Simulation summary

Within HISS, a neutral tin monovacancy (V_Sn) in a sheet of Sn2HfF8 (33-atom cell) is found to have a calculated largest gap near EF of 6.143 eV and a calculated HOMO-LUMO gap of 6.143 eV. Within PBEsol, an arsenic atom occupying a phosphorus lattice site (As_P) in ZrFe4P2 [P4_2/mnm] (1 in 8) is found to have an a-axis lattice constant of 6.814 angstrom, a lattice parameter c of 3.577 angstrom, an avg. dopant–NN distance (6 neighbors) of 2.323 angstrom and an atomic volume change ΔΩ/Ω0 of 2.026 %. Within LDA, BaRuRhP2 [I-4m2] is found to have a D(E) averaged from about 0.2 eV below to about 0.2 eV above EF of 0.400 states/eV per atom. A neutral Ta vacancy in Ta2Mn [I4/mmm] (27-atom cell, Ta-rich) was studied in r²SCAN, where its E_f equals 4.6 eV. Within r2SCAN+D4, a sulfur atom occupying a selenium lattice site (S_Se) (site 3 of 5) in InGa7Te3Se5 [P3m1] (1 in 15) is found to have an energy of substitution of -0.1 eV. Within PBEsol, TiNi8 [I4/mmm] is found to have a heat of formation of -0.2 eV atom⁻¹. Within MS-B86bl, B11 TiAu is found to have a D(E) averaged from about 0.2 eV below to about 0.2 eV above EF of 0.516 states/eV per atom and an average Fermi velocity of 4.338 10⁵ m/s. PdAuO2 [P63/mmc] was studied in PBEsol, where its D(E) averaged from about 0.4 eV below to about 0.4 eV above EF equals 0.600 states/eV per atom. Within PBEsol, a ruthenium atom occupying an arsenic lattice site (Ru_As) in InAsS4 [I-4] (1 in 5) (remark: doubtful) is found to have a calculated largest gap near EF of 0.499 eV. Within r2SCAN+rVV10, NaAsS2 [C2/c] is found to have a calculated bandgap energy of 1.6 eV. Measurements on NaAsS2 (P21/c) find a band gap of 2.23 eV. Within HSE06, Ta2Se3(010) surface [P2_1/m] (5.0 Å film) is found to have an ionization potential (IP) of 4.9 eV. Within LDA, a lead atom occupying an aluminum lattice site (Pb_Al) (next to 6 Al, 4 Ni and 4 Ru) in RuRhNiAl3 [P4mm] (16.7% Pb) is found to have a D(E) averaged from about 0.4 eV below to about 0.4 eV above EF of 0.365 states/eV per atom.